formula  symmetry  case  functional  average volume per atom [Å^3/atom]  experiment
monoclinic BeCdHg4Te8Zn2  Cm, no. 8  at 2 gigapascals  PET-OMat-S (machine-learned potential)  31.4  -
hexagonal C2MoW  P-6m2, no. 187  -  DFT (r2SCAN)  10.4  -
tetragonal Mo8Ta  I4/mmm, no. 139  at 3 gigapascals  DFT (PBEsol)  15.4  -
tetragonal RuZn5Zr  P4/mmm, no. 123  -  PET-OMat-S (machine-learned potential)  17.2  -
rhombohedral NbSn  R-3m, no. 166  -  optPBE-vdW  20.6  -
trigonal CaF6LiLu  P3, no. 143  +0.8% uniaxial deformation along [1-100]  MACE-MPA-0 (machine-learned potential)  11.6  -
rhombohedral Cd3S4Zn  R-3m, no. 166  -  SCAN  19.2  -
rutile O2Sn  P42/mnm, no. 136  (100) plane strained biaxially by +3%  MACE-MPA-0 (machine-learned potential)  12.8  unstrained O2Sn (P42/mnm): volume = 11.91 Å³/atom (diffraction)
monoclinic Ga4Se3Te  Pm, no. 6  -  r2SCAN+D3(BJ)  26.0  -
AuAg4  Immm  -  optPBE-vdW  18.0  -
BaCa3Ni6Cu2  R3m  -  DFT (r2SCAN)  16.1  -
rhombohedral Pt  R-3m, no. 166  -  PET-MAD-S 1.6 (machine-learned potential)  15.5  Pt (Fm-3m): volume = 15.09 Å³/atom (diffraction)
tetragonal Al4N3Sb  P-4m2, no. 115  -  DFT (r2SCAN)  14.3  -
orthorhombic Co2Mo3Pt3  Pmm2, no. 25  -  DFT (PBEsol)  14.0  -
tetragonal AlAuTa2  I4/mmm, no. 139  -  HSE12  16.6  -
K2NiF4-type Ca2GeO4  -  (001) plane strained biaxially by -0.75%  hybrid DFT (HSE06)  11.6  unstrained Ca2GeO4 (Pnma): volume = 14.46 Å³/atom (295 K, diffraction)
rhombohedral AsGa2In5Sb6  R3m, no. 160  -  PET-OMat-S (machine-learned potential)  33.7  -
tetragonal Cd3S2Se  P-4m2, no. 115  -  DFT (PBEsol)  25.9  -
monoclinic Ge4NbNi4W3  Pm, no. 6  -  SevenNet-l3i5 (machine-learned potential)  13.9  -
In4N3P  Cm  +1.6% biaxial strain in the (001) plane  DFT (r2SCAN)  18.2  -
monoclinic FePSe4  C2/m, no. 12  -  rev-vdW-DF2  20.0  -
triclinic C24H12Cl4N4O2S8  P-1, no. 2  -  HSE06+D3(BJ)  12.6  volume = 13.26 Å³/atom (293 K, diffraction)
triclinic C3H7PO2  P-1, no. 2  -  r2SCAN+D3(BJ)  10.2  -
monoclinic AsCu3Te4  Pm, no. 6  -  DFT (r2SCAN)  26.7  -
NpSn3  Pm-3m  -  DFT (PBEsol)  23.9  volume = 24.77 Å³/atom (diffraction)
trigonal BaBr6LaNa  P3, no. 143  (0001) plane strained biaxially by +0.5%  hybrid DFT (HSE06)  31.0  -
monoclinic Ca2N2Ni  C2/m, no. 12  +1% uniaxial deformation along [010]  PET-OMAD-S (machine-learned potential)  14.8  unstrained Ca2N2Ni (I4/mmm): volume = 15.56 Å³/atom (297 K, diffraction)
Hf3Mo4  I4/mmm  -  DFT (PBEsol)  17.3  -
tetragonal FeTi4  I4/m, no. 87  -  EAM (force field)  16.2  -
monoclinic HfNb4  C2/m, no. 12  -  HSEsol  18.3  -
tetragonal Ba2MgNZn  P4/mmm, no. 123  -  SCAN+rVV10  27.1  -
Ba2ULi2S5  C2/m  -  PET-OMat-S+D3(BJ) (machine-learned potential)  23.5  -